DFT results

With PBEsol, Reuss's bound at 300 K, we obtain for Na2Sm3Hg2Tl2 (I4/mmm) a Reuss bulk modulus at 300 K by PBEsol of 19 GPa. Calculations on BaSi2 (R-3m) with PBEsol, Reuss's bound at 300 K yield a Reuss bulk modulus at 300 K by PBEsol of 50.1 GPa. In experiments on BaSi2 (Pnma), the bulk modulus is 27.9 GPa. With PBEsol, Reuss's bound at 300 K, we obtain for DyCd2In (P4/mmm) a Reuss bulk modulus at 300 K by PBEsol of 61.9 GPa. With PBEsol, Reuss's bound at 300 K, we obtain for NaPd3H (Pm-3m) a Reuss bulk modulus at 300 K by PBEsol of 109 GPa. With PBEsol, Reuss's bound at 300 K, we obtain for U2NiGa6 (Fm-3m) a Reuss bulk modulus at 300 K by PBEsol of 106.5 GPa. With PBEsol, Reuss's bound at 300 K, we obtain for filled skutterudite CaOs4Sb12 a Reuss bulk modulus at 300 K by PBEsol of 103.2 GPa. With PBEsol, Reuss's bound at 300 K, we obtain for Zr2SnSb3 (P-4m2) a Reuss bulk modulus at 300 K by PBEsol of 91 GPa. With PBEsol, Reuss's bound at 300 K, we obtain for LuNi2In (Fm-3m) a Reuss bulk modulus at 300 K by PBEsol of 119.1 GPa. Calculations on Pa2CuSi3 (P-6m2) with PBEsol, Reuss's bound at 300 K yield a Reuss bulk modulus at 300 K by PBEsol of 137 GPa. With PBEsol, Reuss's bound at 300 K, we obtain for Pd2Ga (Pnma) a Reuss bulk modulus at 300 K by PBEsol of 167.1 GPa. With PBEsol, Reuss's bound at 300 K, we obtain for MoP2 (Cmc21) a Reuss bulk modulus at 300 K by PBEsol of 184.1 GPa. In the lab, MoP2 (Cmc21) shows a bulk modulus of 238 GPa (equation-of-state fit to compression data). Calculations on BaSmCu2O5 (P4/mmm) with PBEsol, Reuss's bound at 300 K yield a Reuss bulk modulus at 300 K by PBEsol of 129.6 GPa. Calculations on Pr3Ta2N6 (I4/mmm) with PBEsol, Reuss's bound at 300 K yield a Reuss bulk modulus at 300 K by PBEsol of 171.4 GPa. With PBEsol, Reuss's bound at 300 K, we obtain for Na3AlF6 (P-31c) a Reuss bulk modulus at 300 K by PBEsol of 36.4 GPa. Calculations on Y2Au2Pb (P42/mnm) with PBEsol, Reuss's bound at 300 K yield a Reuss bulk modulus at 300 K by PBEsol of 79.8 GPa. Calculations on GdCo12B6 (R-3m) with PBEsol, Reuss's bound at 300 K yield a Reuss bulk modulus at 300 K by PBEsol of 228.4 GPa.